When SiSe₂ [I-42d, #122] is calculated with DFT (PBEsol), the computed minimum vertical band gap is 2.329 eV.

When Zr₂W₃Al intermetallic [R-3m, #166] is calculated with DFT (PBEsol), the minimum optical phonon frequency ω_min at the Γ point (imaginary modes negative) is 111.9 cm⁻¹, the ρab (phonon-limited, 300 K) is 24.04 μΩ-cm, the c-axis electron-phonon resistivity at 300 K is 33.89 μΩ-cm, the EPC constant λ is 0.530 and the electronic mean free path at T = 300 K is 3.881 nm.

When InAgSn8 [C222] (on the lattice of AgAuSn8) is calculated with r2SCAN meta-GGA (remark: without LO-TO splitting), the highest-frequency Γ mode without LO–TO splitting is 152 cm⁻¹.

When Au [Fm-3m] (-3% biaxial strain in the (111) plane) is calculated with r²SCAN+rVV10, the density of states within about 0.2 eV of the Fermi energy is 0.266 states/eV per atom, the mean Fermi speed is 14.41 10⁵ m/s, the intraband plasma frequency ωp (isotropic average) is 9.266 eV, the Drude ħω_p (ab-plane component) is 9.366 eV, the Drude ħω_p (c-axis component) is 9.062 eV and the mean ρ0 × λ over crystal directions is 8.350 10⁻¹⁶ Ω m². Experimentally, unstrained Au (Fm-3m) has a plasma energy of 8.83 eV (optical constants), a plasma energy of 9.01 eV (unscreened Drude value) and a plasma energy of 9.1 eV (Drude model parameter).

When VMg₄PAs₆ [Cm, #8] is calculated with DFT (PBEsol), the B0 is 54 GPa.

When magnesium zinc oxide (MgZnO₂) [R3m, #160] is calculated with WC, the average volume per atom is 12 Å^3/atom.

When SrPt₂Zn₃ intermetallic [P6/mmm, #191] (shear strain of +2.25% between the [11-20] and [1-100] directions) is calculated with r2SCAN meta-GGA, the average nearest-neighbor distance is 2.696 Å, the shortest bond length from Zn to its first coordination sphere is 2.594 Å and the longest Zn bond length in the first coordination shell is 2.814 Å.

When Sn₃Te₂Se [P-3m1, #164] is calculated with DFT (PBEsol), the mass per unit volume is 6.497 g/cm3, the average nearest-neighbor distance is 3.065 Å, the unit-cell parameter a is 4.372 Å, the lattice parameter c is 10.66 Å and the average of the 6 shortest interatomic distances from the Sn site is 3.088 Å.

We ran HSE06+BSE on barium zirconium oxide (BaZrO₃) [Imma, #74] and found that its electron–hole binding energy of the lowest direct excitonic state is 0.509 eV and its RI at 589 nm (incl. excitons) is 2.170.

When defect stannite In₂ZnSe₄ is calculated with MACE-MPA-0 (machine-learned potential), the average volume per atom is 29 Å^3/atom. When In2ZnSe4 (I-4) is measured, the volume is 26.60 Å³/atom (diffraction).

We ran r²SCAN+SOC on yttrium molybdenum nitride (YMoN₃) [Cmcm, #63] and found that its me* is 0.86 m₀.

When strontium thorium bromide (SrThBr₆) [C2/m, #12] is calculated with DD-RSH-CAM, the computed minimum vertical band gap is 6.588 eV.

When MoZrS₃Te [P3m1, #156] is calculated with rVV10 (remark: without LO-TO splitting), the highest-frequency Γ mode without LO–TO splitting is 408 cm⁻¹.

When ScReNi₄ intermetallic [F-43m, #216] is calculated with HSE03, the average volume per atom is 13 Å^3/atom.

When Al₂BSb₃ [I-4m2, #119] is calculated with DFT (PBEsol), the B0 is 64 GPa.

When Ti₂SiAsTe₂ [P-4m2, #115] is calculated with rVV10 (remark: without LO-TO splitting), the highest-frequency Γ mode without LO–TO splitting is 330 cm⁻¹.

When Ti₃Mg₂ intermetallic [R-3m, #166] is calculated with PBEsol+SOC, the net spin moment is 0.4 Bohr magnetons per atom.

We ran MACE-MPA-0 (machine-learned potential) on barium rhodium oxide (Ba₃RhO₆) [C2/m, #12] (remark: not the ground state; without LO-TO splitting) and found that its highest-frequency Γ mode without LO–TO splitting is 580 cm⁻¹.

We ran r²SCAN+SOC on cesium neodymium oxide (CsNdO₂) [R-3m, #166] (under 2 GPa) and found that its maximum local spin moment is 2.649 μ_B and its maximum absolute local orbital moment is 0.568 μ_B.

We ran PET-MAD-S 1.6 (machine-learned potential) on NaSrInF6 [P312] (on the lattice of NaSrGaF6) and found that its minimum optical phonon frequency ω_min at the Γ point (imaginary modes negative) is -32.01 cm⁻¹.

When KSeO2Cl [P21/m] is calculated with DFT-LDA (remark: doubtful: it includes the strain energy of another functional's geometry), the heat of formation is -1.4 eV per atom.

We ran DFT (PBEsol) on CaK₂IBr₃ [Cm, #8] (uniaxially strained by +1% along [010]) and found that its average volume per atom is 34 Å^3/atom.

When LaNiBi2 [P4/nmm] is calculated with rev-vdW-DF2, the heat of formation is -0.6 eV per atom.

We ran DD-RSH-CAM on sodium thallium indium chloride (NaTlIn₂Cl₄) [P2/m, #10] and found that its computed minimum vertical band gap is 2.856 eV.

We ran vdW-DF on NiAu₂CuSn₂ intermetallic [Immm, #71] and found that its computed energy band gap is 0.0 eV.

When hexagonal BN (uniaxially strained by +3.6% along [1-100]) is calculated with GFN1-xTB (tight binding), the energy difference ΔE with respect to the unstrained lattice is 27.41 meV per atom and the uniaxial stress (tension positive) is 25.83 GPa.

When Cu₄SSeTe₂ [P3m1, #156] ((10-10) plane strained biaxially by +1%) is calculated with HSE06 hybrid DFT, the computed energy band gap is 0.0 eV.

When Y3GaO6 [Cmc21] is calculated with HSE06 hybrid DFT, the unit-cell parameter a is 8.833 Å, the b-axis lattice constant is 11.09 Å, the lattice parameter c is 5.393 Å, the mass per unit volume is 5.438 g/cm3, the average nearest-neighbor distance is 2.027 Å and the shortest bond length from Ga to its first coordination sphere is 1.834 Å. When it is measured, a = 8.843, b = 11.098, c = 5.398 Å (powder, 295 K, X-ray diffraction, on the paper's own axes).

We ran revTPSS on 1T-PdSe₂ and found that its average volume per atom is 20 Å^3/atom. As measured, PdSe2 (Pbca) has a volume of 21.20 Å³/atom (diffraction).

When nickel tin fluoride (NiSnF₆) [R-3, #148] (under 5 GPa) is calculated with DFT (PBEsol), the average volume per atom is 12 Å^3/atom. Measurements on NiSnF6 (R-3) at ambient pressure find a volume of 13.18 Å³/atom (diffraction).

We ran DFT (PBEsol) on Ti6AuTe2 [P-62m] (remark: doubtful: the average over energy may be far from the value at the Fermi level itself, and can even change the other way) and found that its density of states within about 0.2 eV of the Fermi energy is 0.843 states/eV per atom.

We ran rMGGAC on indium niobium vanadium oxide (In₂NbVO₈) [P2, #3] (remark: doubtful) and found that its hole conductivity effective mass (directional harmonic mean) is 1.392 m₀.